Simulation summary

According to r2SCAN, Hf2NbAg (space group P4/mmm, #123) has a cell length a of 3.382 angstrom, a lattice constant c of 6.901 angstrom, a density of 11.73 g/cm3, an average nearest-neighbor distance of 2.929 angstrom and a minimum interatomic distance of 2.908 angstrom. At the r²SCAN+D3(BJ) level, Hg2SO4 (mercurous sulphate) (space group P2/c, #13) shows a cell length a of 6.336 angstrom, a lattice parameter b of 4.389 angstrom, a lattice constant c of 8.367 angstrom, a density of 7.102 g/cm3, an average nearest-neighbor distance of 1.688 angstrom and a cell angle beta (conventional cell) of 92.41 deg. Experiment gives Hg2SO4 (P2/c) a = 6.277, b = 4.429, c = 8.36 Å (single crystal, 295 K, single-crystal X-ray diffraction, on the paper's own axes). According to r2SCAN, cubic dimagnesium silicide has a cell length a of 6.328 angstrom, a density of 2.010 g/cm3, an average nearest-neighbor distance of 2.740 angstrom and a minimum interatomic distance of 2.740 angstrom. Experimentally, it has a = 6.35 Å (β (antifluorite), precipitate in Al alloy matrix) and a density of 1.94 g/cm³ (fluorite, 293 K). According to r2SCAN, P substituting for N in La4N2Se3 (space group C2/c) (1 in 8) has a cell length a of 13.38 angstrom, a lattice parameter b of 10.44 angstrom, a lattice constant c of 6.789 angstrom, an average distance from the impurity site to the 4 nearest atoms of 2.723 angstrom and a volume change per atom of 3.001 %. At the r2SCAN level, Mg replacing Pb (Mg_Pb) in altaite (lead monotelluride) (1/16 substitution) shows a cell length a of 6.506 angstrom, an average distance from the impurity site to the 6 nearest atoms of 3.105 angstrom and a volume change per atom of -1.354 %. According to r2SCAN, SnO2 (tin(IV) oxide) (space group Pnma, #62) has a cell length a of 9.169 angstrom, a lattice parameter b of 3.186 angstrom and a lattice constant c of 11.22 angstrom. According to r2SCAN, HfPtSi2 (space group Pmn2_1, #31) has a cell length a of 4.055 angstrom, a lattice parameter b of 5.768 angstrom and a lattice constant c of 5.258 angstrom. At the r2SCAN level, Bi replacing P (Bi_P) in Mg2PN3 (space group Cmc2_1, #36) (1/8 substitution) shows a cell length a of 9.819 angstrom, a lattice parameter b of 5.669 angstrom, a lattice constant c of 4.845 angstrom, an average distance from the impurity site to the 4 nearest atoms of 2.051 angstrom and a volume change per atom of 4.241 %. At the r2SCAN level, Co2NiCuAl4 (space group P4/mmm, #123) shows a cell length a of 5.712 angstrom and a lattice constant c of 2.922 angstrom. At the r2SCAN level, BaCu2Si (space group C2/m) shows a cell length a of 7.208 angstrom, a lattice parameter b of 4.161 angstrom, a lattice constant c of 6.152 angstrom, a density of 5.721 g/cm3, an average nearest-neighbor distance of 2.609 angstrom and an average distance from Si to its 6 nearest neighbors of 2.425 angstrom. At the HSE06 level, cubic silver orthomolybdate shows a cell length a of 9.384 angstrom, a density of 6.038 g/cm3, an average nearest-neighbor distance of 1.978 angstrom and an average distance from Mo to its 4 nearest neighbors of 1.765 angstrom. As measured, it has a = 9.28 Å (H1_1 (spinel type), diffraction) and a density of 6.179 g/cm³ (spinel (H1_1)). At the r2SCAN level, Rh2ZnIn5 (space group P42/m) shows a cell length a of 6.903 angstrom and a lattice constant c of 7.203 angstrom. According to r2SCAN, rock salt scandium(III) nitride (space group Fm-3m, #225) has a cell length a of 4.510 angstrom, a density of 4.270 g/cm3, an average nearest-neighbor distance of 2.255 angstrom and an average distance from N to its 6 nearest neighbors of 2.255 angstrom. Experiment gives it a = 4.5 Å (rock salt) and a density of 4.21 g/cm³ (cubic, theoretical (fully dense) density). At the r²SCAN+rVV10 level, MnPdO4 (space group C2/m) (remark: not the ground state) shows a cell length a of 10.03 angstrom, a lattice parameter b of 2.933 angstrom, a lattice constant c of 5.122 angstrom, a density of 5.761 g/cm3, an average nearest-neighbor distance of 1.921 angstrom and a cell angle beta (conventional cell) of 120.4 deg. At the HSE06 level, Ga4NAs2Sb (space group Fmm2) shows a cell length a of 7.815 angstrom, a lattice parameter b of 7.817 angstrom, a lattice constant c of 10.72 angstrom, a density of 5.726 g/cm3, an average nearest-neighbor distance of 2.196 angstrom and an average distance from As to its 4 nearest neighbors of 2.457 angstrom. According to r2SCAN, Pb substituting for Al in In2AlPSb2 (space group I-4m2) (1 in 5) has a cell length a of 4.426 angstrom, a lattice constant c of 18.84 angstrom, an average distance from the impurity site to the 4 nearest atoms of 2.935 angstrom and a volume change per atom of 2.799 %. According to r2SCAN, Ca4InSb (space group P4/mmm, #123) has a cell length a of 5.345 angstrom, a lattice constant c of 7.525 angstrom, a density of 3.066 g/cm3, an average nearest-neighbor distance of 3.242 angstrom and a minimum interatomic distance of 3.228 angstrom. According to r2SCAN, Ga replacing Zn (Ga_Zn) in V2Ir9Zn (space group P4/mmm, #123) (1/4 substitution) has a cell length a of 3.819 angstrom, a lattice constant c of 11.46 angstrom, an average distance from the impurity site to the 12 nearest atoms of 2.733 angstrom and a volume change per atom of 0.086 %. According to r2SCAN, Pd substituting for Pt in Pt2Cu5Ge (space group Pbam) (1 in 8) has a cell length a of 5.272 angstrom, a lattice parameter b of 10.51 angstrom, a lattice constant c of 3.719 angstrom, an average distance from the impurity site to the 12 nearest atoms of 2.636 angstrom and a volume change per atom of -0.103 %. According to PBEsol, SrCaU2O8 (space group P2/m, #10) has a cell length a of 6.449 angstrom, a lattice parameter b of 3.861 angstrom and a lattice constant c of 6.693 angstrom. According to r2SCAN, RbGeVCl6 (space group P312, #149) has a cell length a of 6.522 angstrom and a lattice constant c of 7.294 angstrom. According to HSE06, MgCdZnO3 (space group C2/m, #12) has a cell length a of 13.78 angstrom, a lattice parameter b of 3.089 angstrom and a lattice constant c of 6.258 angstrom. At the r2SCAN level, Hf2Zr2Al2C5 (space group Cm, #8) shows a cell length a of 5.847 angstrom, a lattice parameter b of 3.375 angstrom and a lattice constant c of 15.01 angstrom. At the r2SCAN level, Y3AlO (space group Pm-3m, #221) shows a cell length a of 4.719 angstrom.